DFT results

ordered Sn₀.₁₂₅Si₀.₈₇₅C (P3m1) (+3% uniaxial deformation along [112̄0]) was studied in GGA-PBE, where its mean atomic volume equals 11.4 Å3/atom.
Within GGA-PBE, NdNi₅Sn (P6₃/mmc) is found to have a mean atomic volume of 14.7 Å3/atom.
Li₂SrGa₂ (I4/mmm) (under biaxial strain of +1% in the (001) plane) was studied in GGA-PBEsol, where its mean atomic volume equals 21.7 Å3/atom.
Within MS2, NiCu₂Zn (P4/mmm) (at p = 6 GPa) is found to have a mean atomic volume of 11.0 Å3/atom. Experiment gives NiCu2Zn (P4/mmm) at ambient pressure a volume of 12.01 Å³/atom (diffraction).
Within GGA-PBE, MgScAlO₄ (R3m) is found to have a mean atomic volume of 11.0 Å3/atom.
GaSn2 (Fm-3m) was studied in MACE-MPA-0 (machine-learned potential), where its mean atomic volume equals 27.8 Å3/atom.
high-temperature clinoenstatite (magnesium metasilicate) (C2/c) (under biaxial strain of +3% in the (001) plane) was studied in PET-MAD-S 1.6 (machine-learned potential), where its mean atomic volume equals 11.2 Å3/atom. Experimentally, unstrained MgSiO3 (Pbca) has a volume of 10.42 Å³/atom (diffraction).
Within GGA-PBEsol, erbium niobate (I4̄m2) (under biaxial strain of +2% in the (001) plane) is found to have a mean atomic volume of 14.6 Å3/atom.
Within rev-vdW-DF2, PbGeO₂ (P4/nmm) is found to have a mean atomic volume of 17.6 Å3/atom.
InScAl₂O₆ (P2₁/c) (under biaxial strain of -0.5% in the (001) plane) was studied in GGA-PBE, where its mean atomic volume equals 11.2 Å3/atom.
KInSe₂ (P4̄m2) was studied in SevenNet-l3i5 (machine-learned potential), where its mean atomic volume equals 37.3 Å3/atom. Experiment gives KInSe2 (C2/c) a volume of 31.17 Å³/atom (diffraction).
ordered Sc₀.₅In₀.₅N (P4̄m2) was studied in GGA-PBEsol, where its mean atomic volume equals 14.8 Å3/atom.
Within GGA-PBEsol, ordered Zr₀.₅Ti₀.₅Se₂ (P2₁/m) is found to have a mean atomic volume of 21.1 Å3/atom. Measurements on Zr0.5Ti0.5Se2 (P2/m) find a volume of 23.13 Å³/atom (diffraction).
HfNbN₂ (I4₁/amd) was studied in PET-OMAD-S (machine-learned potential), where its mean atomic volume equals 10.9 Å3/atom.
TaW (Cmme) was studied in GGA-PBE, where its mean atomic volume equals 17.1 Å3/atom.
MgAl₇ (R3̄m) was studied in DFT-LDA, where its mean atomic volume equals 16.4 Å3/atom.
Al₅BP₆ (Cm) was studied in PET-OMat-S (machine-learned potential), where its mean atomic volume equals 19.1 Å3/atom.
gallium antimonide was studied in GGA-PBE, where its mean atomic volume equals 29.9 Å3/atom.
Ga5PAs4 (I-4) (-0.75% biaxial strain in the (001) plane) was studied in GFN1-xTB (tight binding), where its mean atomic volume equals 23.5 Å3/atom.
aluminum was studied in r2SCAN meta-GGA, where its mean atomic volume equals 15.9 Å3/atom. In experiments on it, the volume is 16.60 Å³/atom (diffraction).
calcium magnesium silicide (Pnma) (+1.6% uniaxial deformation along [001]) was studied in GGA-PBE, where its mean atomic volume equals 23.1 Å3/atom. As measured, unstrained CaMgSi (Pnma) has a volume of 22.93 Å³/atom (296 K, diffraction).
Within GGA-PBEsol, FeAsI (Pmn2₁) is found to have a mean atomic volume of 18.7 Å3/atom.
Within PBE+D3(BJ), MoReS₄ (P3̄m1) (at p = 2 GPa) is found to have a mean atomic volume of 16.5 Å3/atom.
Within GGA-PBE, Sc5FeSb9 (P4/n) is found to have a mean atomic volume of 23.9 Å3/atom.
Within GGA-PBE, CoNiGeSi (P2₁) is found to have a mean atomic volume of 11.9 Å3/atom.
Within MACE-MPA-0 (machine-learned potential), Ga₂AlP₂Sb (P3m1) is found to have a mean atomic volume of 23.4 Å3/atom.
ordered Ga₀.₅Al₀.₅As (R3m) (under biaxial strain of -2.4% in the (0001) plane) was studied in GGA-PBEsol, where its mean atomic volume equals 22.0 Å3/atom.
zinc germanium nitride (P3m1) (under biaxial strain of +1.5% in the (0001) plane) was studied in LAK, where its mean atomic volume equals 12.4 Å3/atom. Measurements on unstrained ZnGeN2 (Pna21) find a volume of 11.40 Å³/atom (diffraction).
Within GGA-PBEsol, Hf₃Mo₂CrN₆ (P3m1) (-1% uniaxial deformation along [112̄0]) (remark: not the ground state) is found to have a mean atomic volume of 10.5 Å3/atom.
Within GGA-PBE, tetragonal tungsten trioxide (P4/ncc) (under biaxial strain of +1.5% in the (100) plane) is found to have a mean atomic volume of 14.6 Å3/atom. Measurements on unstrained WO3 (P4/ncc) find a volume of 13.74 Å³/atom (diffraction).
Within SevenNet-l3i5 (machine-learned potential), Y₂V₂AlSb (Amm2) (remark: not the ground state) is found to have a mean atomic volume of 22.0 Å3/atom.
BaPbLaPO₆ (F4̄3m) (under biaxial strain of +2% in the (001) plane) was studied in CHGNet 0.3.0 (machine-learned potential), where its mean atomic volume equals 14.3 Å3/atom.